DFT results

chalcopyrite Ga2SbAs, (001) surface plane, terminated by a half-occupied layer of Ga over SbAs
functional: r2SCAN+rVV10
isotropic surface stress f (tensile positive): 0.3 N/m

silver tetrachloroaurate (C2/c, #15), Au_i, at the chemical potentials of the host's decomposition phases
functional: r2SCAN+rVV10 with HSE06 band edges
remark: further charges may be stable
defect formation energy at mid-gap: 0.94 eV

Tutton salt Tl2Cu(SeO4)2·6H2O, (100) surface plane, terminated by 2 O over Tl, from the bulk band edges
functional: HSE06
E_vac − E_CBM: 3.28 eV

GeSi3O8 (P3221, #154), O_i
functional: HSE06
donor level (+/0) above Ev: 1.34 eV
donor level (+/0) below Ec: 5.63 eV
acceptor level (0/-) above Ev: 3.83 eV
acceptor level (0/-) below Ec: 3.14 eV
double acceptor level (-/2-) above Ev: 4.59 eV
double acceptor level (-/2-) below Ec: 2.38 eV

CuMg2InS4 (I-42m, #121), V_Mg
functional: HSE06
remark: further charges may be stable
donor level (+/0) above Ev: 0.03 eV
donor level (+/0) below Ec: 2.37 eV
acceptor level (0/-) above Ev: 0.61 eV
acceptor level (0/-) below Ec: 1.79 eV
double acceptor level (-/2-) above Ev: 1.10 eV
double acceptor level (-/2-) below Ec: 1.30 eV

magnesium cyanamide (R-3m, #166), Ce_Mg
functional: r2SCAN with HSE06 band edges
double donor level (2+/+) above Ev: 0.84 eV
double donor level (2+/+) below Ec: 4.24 eV
double acceptor level (-/2-) above Ev: 4.93 eV
double acceptor level (-/2-) below Ec: 0.15 eV
triple acceptor level (2-/3-) above Ev: 5.05 eV
triple acceptor level (2-/3-) below Ec: 0.03 eV

NdMnPO (P4/nmm, #129), (102) surface plane, terminated by MnO over P, from the bulk band edges
functional: r2SCAN
remark: 4f levels left out
E_vac − E_CBM: 2.98 eV

Ni3PtSi2 (P4mm, #99), (001) surface plane, terminated by Ni over Si and, on the other side, terminated by Pt over Si
functional: r2SCAN
γ_avg: 1.82 J/m^2
mean tensile surface stress τ (in-plane average): 2.8 N/m

β′-AgZn (Pm-3m), (111) surface, ending in half a plane of Zn over Ag
functional: r2SCAN
specific surface energy: 1.16 J/m^2

K2LiInAs2 (Cmce, #64), O_As, 8f site at (0, 0.1, 0.23)
functional: HSE06
remark: further charges may be stable
transition level (+/-) above Ev: 1.29 eV
transition level (+/-) below Ec: 0.13 eV

NiTiO3 (R3c), (11-20) surface, ending in O over O and O
functional: r2SCAN+U
ESS − EV (filled surface states): 0.40 eV
isotropic surface stress f (tensile positive): 0.7 N/m

Pt (Fm-3m), (110) surface, ending in Pt over Pt
functional: r2SCAN
workfunction: 5.33 eV
experimental value: work function 5.4 eV ((110) face)

patronite vanadium tetrasulfide (C2/c, #15)
functional: r2SCAN+rVV10
E_hull: 0.0 meV atom⁻¹
cohesive energy per atom: 4.11 eV per atom
ρ_calc: 2.83 g/cm³
experimental value: density 2.8 g/cm³ (monoclinic)

KDy(CO3)2 (C2/c, #15), (001) surface plane, terminated by O over O and O
functional: r2SCAN
displacement of surface oxygen atoms away from the middle of the slab: 0.03 Å

Zr4CN (I41md), (310) surface, ending in CN over 2 Zr
functional: r2SCAN
workfunction: 3.49 eV

MgSi2 (R-3m, #166), migration of the Si interstitial, path: the easiest
functional: r2SCAN on a learned potential's paths
activation barrier for hopping: 0.21 eV

CuAlCl4 (P-42c), interstitial H
functional: HSE06
donor level (+/0) above Ev: 1.49 eV
donor level (+/0) below Ec: 3.00 eV
acceptor level (0/-) above Ev: 2.05 eV
acceptor level (0/-) below Ec: 2.44 eV

Cs6K3AlSb4 (P63/mmc, #194), (10-12) surface plane, terminated by a half-occupied layer of Cs over Sb, 2 K, Cs, 2 Cs, K, Al, 2 Cs, 2 Sb and 2 Sb
functional: r2SCAN+rVV10
unoccupied surface-state position below the conduction band edge: 0.26 eV
isotropic surface stress f (tensile positive): 0.2 N/m

Cu2ZnSnSe3S (P1), (1-10) surface, ending in CuSnSeS over CuSe and, on the other side, ending in ZnSe over CuSe
functional: r2SCAN
γ_avg: 0.49 J/m^2
mean tensile surface stress τ (in-plane average): 0.5 N/m

BaPtAuSn2 (P4/nmm, #129), (101) surface plane, terminated by 2 Ba over AuSn
functional: r2SCAN
workfunction: 1.85 eV

delafossite silver indium oxide (R-3m, #166)
functional: r2SCAN
computed energy gap: 0.73 eV
experimental value: band gap 1.9 eV (α, delafossite)

BiRhSe (P213, #198), As_Se, in the growth environment that most promotes this defect
functional: r2SCAN with HSE06 band edges
defect formation energy at mid-gap: 0.55 eV

monoclinic gallium oxide, (In_Ga–N_O) defect complex
functional: HSE06
pair binding energy for (In_Ga-N_O)^{+} formed from In_Ga^{0} + N_O^{+} (positive means attraction): -0.11 eV
pair binding energy for (In_Ga-N_O)^{0} formed from In_Ga^{0} + N_O^{0} (positive means attraction): -0.12 eV
pair binding energy for (In_Ga-N_O)^{-} formed from In_Ga^{0} + N_O^{-} (positive means attraction): -0.04 eV

InAl2P3 (Cc, #9), Mg_In, in the growth environment that most promotes this defect
functional: r2SCAN with HSE06 band edges
defect formation energy of the +1 charge state for EF at the valence band edge: 2.14 eV
defect formation energy of the 0 charge state for EF at the valence band edge: 1.59 eV
defect formation energy of the -1 charge state for EF at the valence band edge: 1.65 eV